r²SCAN+D4 predicts that BiHgO2Br (space group No. 15) has a volume of 20.9 Å³ per atom.

r²SCAN+rVV10 predicts that BaCa2 (space group P-3m1) has a volume of 48.5 Å³ per atom.

HSE06+D3 predicts that PbLu2Se4 (space group No. 141) has a volume of 26.7 Å³ per atom.

r2SCAN meta-GGA gives Hf2Fe3Co3Si4 (space group No. 191) a volume of 12.8 Å³ per atom.

r2SCAN meta-GGA predicts that Ba4Nb2WO12 (space group R3m) has a volume of 14.3 Å³ per atom.

r²SCAN+rVV10 gives MgGa2Se4 (space group I-4) a volume of 25.1 Å³ per atom.

r²SCAN+rVV10 predicts that Li5GeN3 (space group No. 20) has a volume of 9.0 Å³ per atom.

r2SCAN meta-GGA gives MoReB4 (space group No. 187) a volume of 9.3 Å³ per atom.

r²SCAN+U predicts that Mn2O3 (space group No. 148) has a volume of 10.6 Å³ per atom. Experimentally, Mn2O3 (Ia-3) has a volume of 10.45 Å³/atom (diffraction).

r2SCAN meta-GGA gives Sr2CoTiO6 (space group No. 127) a volume of 11.4 Å³ per atom.

r²SCAN+U gives CrV2O4 (space group No. 91) a volume of 10.7 Å³ per atom.

GGA-PBE gives LiLa2FeO6 (space group R-3) a volume of 11.5 Å³ per atom.

GGA-PBE gives Ag2MgHfO4 (space group C2/m) a volume of 14.0 Å³ per atom.

r2SCAN meta-GGA gives alpha-Cs3Sb2Cl9 (space group No. 164) a volume of 33.9 Å³ per atom. When Cs3Sb2Cl9 (P321) is measured, the volume is 33.68 Å³/atom (diffraction).

HSE06 hybrid DFT gives NaZnP (space group No. 187) a volume of 21.1 Å³ per atom.

r²SCAN+rVV10 predicts that KNa4Cl5 (space group No. 139) has a volume of 23.7 Å³ per atom.

r2SCAN meta-GGA gives Ni3In4Ga3 (space group No. 229) a volume of 17.6 Å³ per atom.

r2SCAN meta-GGA predicts that Ti6Ga2B (space group No. 189) has a volume of 15.2 Å³ per atom.

r2SCAN meta-GGA predicts that AuCdAl (space group No. 216) has a volume of 20.7 Å³ per atom.

r2SCAN meta-GGA predicts that Li3TcO4 (space group No. 121) has a volume of 11.1 Å³ per atom.

HSE06 hybrid DFT gives ZnBe3O4 (space group Pmn21) a volume of 7.9 Å³ per atom.

r²SCAN+rVV10 gives Mg2PbP2 (space group No. 164) a volume of 22.5 Å³ per atom.

r2SCAN meta-GGA predicts that Cu2Pd5O8 (space group No. 71) has a volume of 13.5 Å³ per atom.

r²SCAN+rVV10 predicts that TaMoTcTe6 (space group No. 1) has a volume of 26.1 Å³ per atom.

r2SCAN meta-GGA gives Na3Cr2H9 (space group R3) a volume of 11.2 Å³ per atom.

r²SCAN+rVV10 gives HgGa2O4 (space group No. 227) a volume of 11.6 Å³ per atom.

r²SCAN+rVV10 gives CsSnBSe3 (space group No. 146) a volume of 31.2 Å³ per atom.

r²SCAN+rVV10 predicts that Pb2InBr4Cl (space group No. 140) has a volume of 29.7 Å³ per atom.

r²SCAN+rVV10 predicts that Ti2N2IF (space group No. 15) has a volume of 17.9 Å³ per atom.

r²SCAN+rVV10 predicts that Li2InAlS4 (space group No. 111) has a volume of 20.8 Å³ per atom.

r²SCANh predicts that Li7Ge2O6F3 (space group No. 36) has a volume of 10.2 Å³ per atom.

HSE06 hybrid DFT predicts that TlNO2 (space group No. 152) has a volume of 17.6 Å³ per atom.